NiTa2O6 (P42/mnm): calculated and measured properties

Static dielectric constant
- calculated, r2SCAN+U, with HSE06's ε∞: 29.6
- calculated, HSEsol: 27.2
- calculated, RPBE: 37.8
- calculated, PBEsol: 31.4
- calculated, PBEsol+U: 30.6
- calculated, r2SCAN, with HSE06's ε∞: 29.5
- calculated, r2SCAN+D4, with HSE06's ε∞: 29
- calculated, r2SCAN+D3, with HSE06's ε∞: 28.8
- calculated, PBE+U: 33.8
- calculated, PBE+D3: 32.4
- calculated, BLYP: 36.1
- calculated, PBE: 34
- calculated, LDA: 30.3
- calculated, r2SCAN+rVV10, with HSE06's ε∞: 28.5
- measured: 25 (ceramic, microwave frequency)

Volume
- calculated, r2SCAN0: 11.16 Å³/atom
- calculated, MS2: 11.24 Å³/atom
- calculated, PBE0: 11.31 Å³/atom
- calculated, HSE12: 11.26 Å³/atom
- calculated, r2SCAN+U: 11.33 Å³/atom
- calculated, optB88-vdW: 11.47 Å³/atom
- calculated, LDA: 10.85 Å³/atom
- calculated, rVV10: 11.71 Å³/atom
- calculated, r2SCAN: 11.28 Å³/atom
- calculated, PBE: 11.58 Å³/atom
- calculated, HSE06: 11.31 Å³/atom
- calculated, PBEsol: 11.17 Å³/atom
- calculated, PBE+U: 11.65 Å³/atom
- calculated, r2SCANh: 11.23 Å³/atom
- measured: 11.33 Å³/atom (diffraction)

Lattice constant c
- calculated, PBEsol: 8.998 Å
- calculated, r2SCAN0: 9.088 Å
- calculated, PBE0: 9.103 Å
- calculated, revPBE: 9.15 Å
- calculated, rev-vdW-DF2: 9.088 Å
- calculated, PBE: 9.113 Å
- calculated, r2SCAN+D4: 9.076 Å
- calculated, r2SCAN: 9.101 Å
- calculated, optB88-vdW: 9.121 Å
- calculated, vdW-DF2: 9.325 Å
- calculated, BEEF-vdW: 9.17 Å
- calculated, LDA: 8.921 Å
- calculated, HSEsol: 9.034 Å
- calculated, HSE06: 9.101 Å
- measured: 9.1 Å (trirutile)
- measured: 9.12 Å (tetragonal, FeTa2O6 type)
- measured: 9.15 Å (trirutile)

Curie-Weiss temperature
- calculated, r2SCAN+U: -14 K
- measured: -32 K (from the magnetic susceptibility, on a powder)

Lattice constant a
- calculated, LDA: 4.678 Å
- calculated, AM05: 4.736 Å
- calculated, r2SCAN: 4.731 Å
- calculated, r2SCANh: 4.716 Å
- calculated, PBEsol: 4.726 Å
- calculated, BEEF-vdW: 4.793 Å
- calculated, HSE06: 4.73 Å
- calculated, PBE: 4.784 Å
- calculated, MS2: 4.728 Å
- calculated, r2SCAN0: 4.701 Å
- calculated, PBE0: 4.728 Å
- calculated, vdW-DF-cx: 4.733 Å
- calculated, vdW-DF3-opt2: 4.742 Å
- calculated, PBE+U: 4.778 Å
- measured: 4.722 Å (diffraction)
- measured: 4.7 Å (trirutile)
- measured: 4.716 Å (50 K, neutron powder diffraction)